DFT results

revPBE run on tetragonal Ni3P finished: volume = 11 Å³ per atom [expt.: volume = 10.98 Å³/atom (diffraction)]
r2SCAN+D3 run on B2 AlRh (space group Pm-3m) finished: volume = 13 Å³ per atom
SCAN run on stannite Cu2ZnGeSe4 (space group I-42m) finished: volume = 22 Å³ per atom [expt.: volume = 21.73 Å³/atom (diffraction)]
rVV10 run on Na (space group Im-3m) finished: volume = 35 Å³ per atom [expt.: volume = 37.98 Å³/atom (78 K, diffraction)]
r2SCAN+D3 run on AlB2-type TiB2 (space group P6/mmm) finished: volume = 8 Å³ per atom [expt.: volume = 8.55 Å³/atom (diffraction)]
RPBE run on Hg3Tl2Te4 (space group C2/c) (remark: it relaxed far from the starting structure) finished: volume = 53 Å³ per atom [expt.: volume = 31.42 Å³/atom (293 K, diffraction)]
RPBE run on zircon-type VHoO4 finished: volume = 14 Å³ per atom [expt.: volume = 12.98 Å³/atom (diffraction)]
PBEsol run on WNa2O4 (space group Fd-3m) finished: volume = 14 Å³ per atom [expt.: volume = 13.59 Å³/atom (298 K, diffraction)]